At the r2SCAN+DMFT at 600 K level, BaV4O6 in P4/mmm (double counting: following, bands: r2scan, kelvin: 600) shows a relative DMFT spectral weight of the magnetic ions at the poorer gap edge (taken as 0 for no gap or a gap set by a wide band) of 0.00 %.

At the r2SCAN+rVV10 level, GaTiAsO6 in P21/c, #14 shows a volume of 9.7 Å3/atom.

At the DFT (r2SCAN) level, phosphorus oxynitride (PON) in P1, #1 shows a formation energy of -1.04 eV per atom. When PON (alloy, I-42d) is measured, the formation enthalpy is -371.7 kJ/mol (298 K, high-temperature solution calorimetry in sodium molybdate melt).

At the hybrid DFT (HSE06) level, VBO4 in C2221 shows a calculated VBM–CBM gap of 4.43 eV.

According to DFT (r2SCAN), WMo3N6 in P6322, #182 has a formation energy of -0.56 eV per atom.

At the r2SCAN+U level, ferric vanadate (FeVO4) in I41md, #109 shows a maximal altermagnetic spin-splitting energy of 0.62 eV, an average altermagnetic (AM) splitting of opposite-spin bands of 0.107 eV and an altermagnetic (AM) stabilisation energy ΔE = min(E_non-AM) − min(EAM) of 8.5 meV per magnetic atom.

At the G0W0 from HSE06 with spin-orbit coupling level, Hg3Se2 in R-3m (start: HSE06) shows an energy margin of the topological classification (G0W0) of 0.33 eV, a signed inversion gap at the G0W0 level (negative when bands are inverted) of -0.33 eV and a persistent inversion energy in the single-shot GW approximation of 0.00 eV.

According to G0W0 from HSE06, Sc2Ge2TeF13 in P-1 has a min. Eg^dir (G0W0, HSE06 start) of 0.91 eV and an Eg^dir − Eg (HSE06+G0W0) of 0.02 eV.

According to DFT (r2SCAN), Al5N4 in I-4 has a formation energy of -1.14 eV per atom.

According to DFT (r2SCAN), V2Cr3Si in P4/nmm, #129 has a formation energy of -0.22 eV per atom.

At the r2SCAN+rVV10 level, SnVO3F in Pca21, #29 (remark: the magnetic order is undecided) shows a largest site-resolved magnetic moment of 1.48 Bohr magnetons, a saturation magnetisation μ_0M_s of 0.34 T and an energy by which FM order is favored over the best competing order of 0.0 meV per magnetic atom.

According to DFT (r2SCAN), Sr2SbF in R-3m has a crystallographic density Dx of 4.55 g/cc, a decomposition energy ΔEd (compound minus competing phases) of 364 meV per atom and an E_coh of 3.78 eV per atom.

According to r2SCAN+rVV10, WAsO4 in P1 has a calculated VBM–CBM gap of 0.13 eV.

According to PBEsol+DMFT at 600 K, Ni2Hf3Si2O4 in I4/mmm, #139 (double counting: following, bands: pbesol, kelvin: 600) has a relative DMFT spectral weight of the magnetic ions at the poorer gap edge (taken as 0 for no gap or a gap set by a wide band) of 0.00 %.

According to hybrid DFT (HSE06), LiBe4In4Al5Si6N20 in Pc, #7 has a calculated direct band gap of 4.61 eV and a decomposition energy ΔEd (compound minus competing phases) of 69 meV per atom.

At the DFT (r2SCAN) level, Mn3Ni2Be20Al5 in R3m, #160 shows a volume of 9.5 Å3/atom.